{"formula": "ThTe₃", "sg": "#11", "case": "2D slab, 2 layers", "xc": "r2SCAN+D3(BJ)", "ionization potential [eV]": 5.77}
{"formula": "TiNbSi4", "sg": "Amm2", "case": "(010) surface, 3.5 Å film", "xc": "SevenNet-0 (machine-learned potential)", "γ_surf [J/m^2]": 1.68}
{"formula": "NbRu₃Al₂", "sg": "#65", "case": "(010) surface, 6.4 Å film", "xc": "PBE", "remark": "doubtful: it includes the strain energy of another functional's geometry", "γ_surf [J/m^2]": 2.16}
{"formula": "ZrTi2SnS8", "sg": "Pm", "case": "sheet, 1 layer", "xc": "PET-MAD-S 1.6 (machine-learned potential)", "remark": "doubtful: it includes the strain energy of another functional's geometry", "E_form [eV/atom]": -1.30}
{"formula": "SnGe3", "sg": "R3m", "case": "(11-20) surface, 4.2 Å film, hydrogen-capped", "xc": "PBE", "ionization potential [eV]": 4.97}
{"formula": "PbSbS₂Br", "sg": "#12", "xc": "PBE", "calculated lowest direct bandgap [eV]": 1.354}
{"formula": "AgAlSSe", "sg": "#9", "xc": "PBE", "average electron effective mass [m₀]": 0.17}
{"formula": "CSi₇", "sg": "#160", "case": "Al_C, 1 in 4", "xc": "PBE", "remark": "doubtful: it includes the strain energy of another functional's geometry", "substitutional energy [eV]": -1.15}
{"formula": "CdZn₃S₄", "sg": "#38", "case": "(010) surface, 14.0 Å film", "xc": "LDA", "calculated bandgap [eV]": 0.00, "expt.": "Cd0.25Zn0.75S (alloy, P63mc): band gap = 3.2 eV (film, optical absorption)"}
{"formula": "Al2BN3", "case": "sheet", "xc": "PET-MAD-S 1.6 (machine-learned potential)", "E_form [eV/atom]": -1.10}
{"formula": "GeSiO₄", "sg": "#20", "case": "(110) surface, 15.2 Å film", "xc": "PBE", "γ_surf [J/m^2]": 0.90}
{"formula": "Hf2TiC3", "sg": "Immm", "xc": "SevenNet-0 (machine-learned potential)", "G_VRH [GPa]": 148.6, "VRH-averaged elastic modulus E [GPa]": 373.1, "ν_VRH": 0.255, "polycrystalline P-wave velocity [km/s]": 6.630, "aggregate shear-wave velocity VS [km/s]": 3.800, "Debye temperature from elastic constants [K]": 551.2}
{"formula": "AgAu₃Cd₄Sb₄", "sg": "#215", "xc": "PET-OMAD-S (machine-learned potential)", "G_VRH [GPa]": 12.28, "VRH-averaged elastic modulus E [GPa]": 34.95, "maximum phonon frequency at Γ (simulation cell) [cm^-1]": 147.4, "ν_VRH": 0.423, "polycrystalline P-wave velocity [km/s]": 3.093, "aggregate shear-wave velocity VS [km/s]": 1.128}
{"formula": "TaAs", "sg": "#109", "case": "(100) surface, 6.9 Å film", "xc": "LAK", "ionization potential [eV]": 4.84}
{"formula": "LaB6", "sg": "Pm-3m", "case": "(110) surface, 5.8 Å film", "xc": "PBE", "remark": "doubtful: it includes the strain energy of another functional's geometry", "γ_surf [J/m^2]": 2.83}
{"formula": "HfRu", "sg": "#166", "xc": "PET-OMAD-S (machine-learned potential)", "cell volume per atom [A^3/atom]": 16.5, "expt.": "HfRu (Pm-3m): volume = 16.77 Å³/atom (diffraction)"}